Calculated properties

According to DFT-LDA, zinc-blende Al0.67Sc0.33N co-doped with 4.17% Mg on the cation sublattice and 4.17% O on the anion sublattice (stress-free, one quasi-random Al30Sc16Mg2N46O2 cell) (remark: not checked against measurements) has a lattice parameter a of 4.504 angstrom. According to r2SCAN+rVV10, polar orthorhombic ZrO2 (space group Pca2₁) ((101) film at -2% biaxial strain) (remark: not checked against measurements) has a lattice parameter a of 5.269 angstrom, a b lattice parameter of 4.960 angstrom and a unit-cell parameter c of 5.076 angstrom. According to r2SCAN+rVV10, La-doped wurtzite AlN with La on 33.3% of cation sites (stress-free, one quasi-random Al32La16N48 cell) (remark: not checked against measurements) has a lattice parameter a of 3.377 angstrom and a unit-cell parameter c of 5.401 angstrom. According to RPBE, Ni2VAl in Fm-3m, #225 (remark: the lattice has imaginary phonons at 295 K in one or more functionals) has a lattice parameter a of 5.8477 angstrom. Experiment gives it a = 5.8 Å.